Calculated properties

AlInCu$_{2}$O$_{4}$ [P2/m, #10], (100) in-plane biaxial strain of +0.5% | SevenNet-l3i5 (machine-learned potential) | volume: 12.2 Å³/atom
C$_{7}$H$_{5}$As [Pc, #7] | HSE06+D3 | volume: 12.9 Å³/atom
Al$_{4}$Pt$_{2}$WTi [Pmm2, #25] | DFT (PBEsol) | volume: 15.0 Å³/atom
BeNa$_{2}$GeSb$_{2}$ [P3m1, #156] | SCAN | volume: 25.5 Å³/atom
C$_{2}$H$_{5}$NO$_{2}$ [P2$_{1}$, #4], under 4 GPa | r2SCAN+rVV10 | volume: 6.6 Å³/atom; vs experiment: C2H5NO2 (P21) at ambient pressure: volume 7.91 Å³/atom (294 K, diffraction)
Al$_{4}$NiY$_{2}$Si$_{2}$ [I4/mmm, #139] | MACE-MPA-0 (machine-learned potential) | volume: 18.2 Å³/atom
CI$_{4}$ [Cmc2$_{1}$, #36] | HSE06+D3 | volume: 43.5 Å³/atom
Fe3Ga2Si4 [Cmcm] | r2SCAN meta-GGA | volume: 12.3 Å³/atom
GaB$_{3}$P$_{2}$Sb$_{2}$ [Amm2, #38] | HISS | volume: 16.5 Å³/atom
MgPb$_{5}$Se$_{3}$Te$_{3}$ [P3m1, #156], (11$\bar{2}$0) in-plane biaxial strain of -3% | GFN1-xTB (tight binding) | volume: 26.3 Å³/atom
AgK$_{5}$O$_{2}$Se [P4/mmm, #123], under uniaxial strain of -2% in the [001] direction | PET-OMat-S+D3(BJ) (machine-learned potential) | volume: 27.9 Å³/atom
FeMn [P$\bar{6}$m2, #187], P$\bar{6}$m2 chemical order, 56% hetero-pairs | MACE-MPA-0 (machine-learned potential) | volume: 11.1 Å³/atom
Al$_{4}$Cr$_{3}$ [I4/mmm, #139], (001) in-plane biaxial strain of -1.6% | DFT (PBEsol) | volume: 13.0 Å³/atom
SeS [P1, #1], (001) in-plane biaxial strain of +3% | r2SCAN+D3(BJ) (remark: doubtful: it relaxed to a cell whose proportions differ from the given one's by over 8%) | volume: 27.3 Å³/atom
CdZnCu$_{2}$La$_{2}$ [P$\bar{3}$m1, #164] | MACE-MPA-0 (machine-learned potential) | volume: 23.3 Å³/atom
Ga$_{2}$CuBa [Cmcm, #63] | r2SCAN meta-GGA | volume: 22.8 Å³/atom